DFT (PBE) predicts that BaGd2CoO5 (Immm) has a V/N of 14.3 A^3/atom. In experiments on it, the volume is 14.26 Å³/atom (diffraction).
r2SCAN meta-GGA gives Sn3NbCs3Sb2 (Cmcm, #63) a V/N of 42.1 A^3/atom.
r2SCAN meta-GGA gives Sr2FeTaO6 (P21/c) a V/N of 12.5 A^3/atom. Experiment gives it a volume of 12.57 Å³/atom (diffraction).
r2SCAN meta-GGA predicts that FeTiAs (F-43m, #216) has a V/N of 15.3 A^3/atom.
DFT (PBE) gives InLaCs2F6 (Fm-3m, #225) a V/N of 25.0 A^3/atom.
r2SCAN meta-GGA predicts that Ni8Fe4Ce (I4/mmm, #139) has a V/N of 12.3 A^3/atom.
DFT (PBE) predicts that Os3Ca2B5 (C2, #5) has a V/N of 14.2 A^3/atom. Experiment gives Os3Ca2B5 (C2) a volume of 14.06 Å³/atom (diffraction).
DFT (PBE) gives Al13U4 (Im-3m, #229) a V/N of 19.2 A^3/atom.